DFT results

NaCl-type SnTe; MACE-MPA-0 (machine-learned potential); shear modulus (Hill average): 20.75 GPa; Young's modulus (Hill average): 52.61 GPa; elastic constant C11: 97.22 GPa; elastic constant C12: 8.01 GPa; elastic constant C44: 11.72 GPa; Poisson's ratio (Hill average): 0.268 [experiment: shear modulus = 20.8 GPa (isotropic average of measured elastic constants), Young's modulus = 51.2 GPa (ultrasonic pulse echo), C11 = 112.5 GPa (298 K), C12 = 7.5 GPa (298 K), C44 = 11.72 GPa (298 K), Poisson's ratio = 0.3 (ultrasonic pulse echo)]
ordered InP0.25As0.25Sb0.5 [Amm2, orthorhombic]; r²SCAN; shear modulus (Hill average): 25.42 GPa; Young's modulus (Hill average): 65.36 GPa; Poisson's ratio (Hill average): 0.286; Vickers hardness (empirical estimate): 3.838 GPa; longitudinal speed of sound in a polycrystal: 3.959 km/s; transverse speed of sound in a polycrystal: 2.168 km/s
Mg2SiO4 [P-3m1, trigonal]; r²SCAN; shear modulus (Hill average): 74.29 GPa; Young's modulus (Hill average): 186.1 GPa; elastic constant C11: 187.2 GPa; elastic constant C12: 82.03 GPa; elastic constant C13: 65.45 GPa; elastic constant C33: 362.7 GPa [experiment: Mg2SiO4 (Pnma): Young's modulus = 198 GPa (296 K, from the bulk modulus and Poisson's ratio measured by Chung); Mg2SiO4 (α, olivine, Pnma): shear modulus = 81.1 GPa (ultrasonic)]
LaYPd2In4 [Amm2, orthorhombic]; MACE-MPA-0 (machine-learned potential); shear modulus (Hill average): 27.60 GPa; Young's modulus (Hill average): 73.77 GPa; Poisson's ratio (Hill average): 0.336; longitudinal speed of sound in a polycrystal: 3.738 km/s; transverse speed of sound in a polycrystal: 1.857 km/s; elastic Debye temperature: 217.1 K